DFT results

Within DSH+SOC, Pb2CdS2Se (P-3m1) is found to have a calculated smallest direct gap of 0.888 eV. CdN$_2$Si (I$\bar{4}$2d) (+1.2% (001) biaxial strain) was studied in SOGGA, where its calculated smallest direct gap equals 2.260 eV. Within r2SCAN+D3(BJ), LaO$_4$Ta (I4$_1$/amd) is found to have a calculated smallest direct gap of 5.122 eV. Within r2SCAN, HfO$_4$Pb$_2$ (P4$_2$/mbc) is found to have a calculated smallest direct gap of 2.835 eV. Within PBEsol, Ba$_2$O$_3$Zn (Immm) (in the unit cell of Sr$_2$ZnO$_3$) is found to have a calculated smallest direct gap of 0.275 eV. Ba4Sn3O10 (I4/mmm) was studied in GW (G0W0 from PBEsol), where its calculated smallest direct gap equals 3.283 eV. Within HSE06, AgBC$_4$N$_4$ (P$\bar{4}$3m) is found to have a calculated smallest direct gap of 6.166 eV. PbSeTe$_4$Zn$_4$ (R3m) was studied in HSE06, where its calculated smallest direct gap equals 1.438 eV. Ga$_2$H$_6$Sr (R3m) was studied in HSE06+D3(BJ), where its calculated smallest direct gap equals 3.050 eV. Cd$_3$Mg$_2$Te$_5$ (I$\bar{4}$m2) (under uniaxial strain of +1.6% in the [100] direction) was studied in TASK, where its calculated smallest direct gap equals 2.615 eV. Experiment gives Cd0.6Mg0.4Te (alloy, F-43m) a band gap of 2.35 eV (film, 5 K). Within HSE06@PBE, KN$_3$ (P4/mmm) (in the unit cell of RbN$_3$) is found to have a calculated smallest direct gap of 4.835 eV. Within HSE06, S$_2$Se$_2$Sn$_5$Te (R3m) is found to have a calculated smallest direct gap of 0.340 eV and a hole mass (harmonic mean over directions) of 0.199 m_e. Cu2CdGeS2Se2 (Fmm2) (-2.4% biaxial strain in the (001) plane) was studied in HSE06, where its calculated smallest direct gap equals 1.305 eV, its energy relative to the unstrained cell equals 6.566 meV/atom and its mean in-plane stress, positive in tension equals -2.056 GPa. Be$_2$N$_3$SbSi$_2$ (C2) was studied in HSE06, where its calculated smallest direct gap equals 2.704 eV and its hole mass (harmonic mean over directions) equals 0.671 m_e. Within DSH, Mg$_3$SeTe$_3$Zn (Cm) (+1.5% (100) biaxial strain) is found to have a calculated smallest direct gap of 3.029 eV. Within PBEsol, Cs2KAlCl6 (No. 225) is found to have a calculated smallest direct gap of 4.670 eV. AsISr$_2$ (R$\bar{3}$m) (uniaxially strained by +3% along [1$\bar{1}$00], zero transverse strain) was studied in evGW0@r2SCAN, where its calculated smallest direct gap equals 2.833 eV. Within v2-sregTM, S$_2$SeSn$_4$Te (P4mm) (in the unit cell of Pb$_4$S$_2$SeTe) is found to have a calculated smallest direct gap of 0.297 eV. LiSbS2 (Pnma) was studied in r2SCAN+D3(BJ), where its calculated smallest direct gap equals 1.973 eV. TlCu2InCl6 (R-3) was studied in SCAN0, where its calculated smallest direct gap equals 3.841 eV. Within HSE06, MgS$_6$Sr$_5$ (C2/m) is found to have a calculated smallest direct gap of 4.032 eV. Within PBEsol, AgAuSe$_2$Sr$_2$Te$_4$Y$_2$ (Amm2) is found to have a calculated smallest direct gap of 0.838 eV. Within HISS, GeSi$_9$Sn$_2$ (P3m1) (remark: doubtful) is found to have a calculated smallest direct gap of 0.487 eV. Within GW (G0W0 from PBE), Br$_4$Rb$_2$Se (I4/mmm) is found to have a calculated smallest direct gap of 3.892 eV.